With DFT (LDA), we obtain for CaF2-type NiSi2 ((001) in-plane biaxial strain of -1.5%) a V/N of 12.5 Å³/atom. In experiments on unstrained NiSi2 (Fm-3m), the volume is 13.17 Å³/atom (diffraction).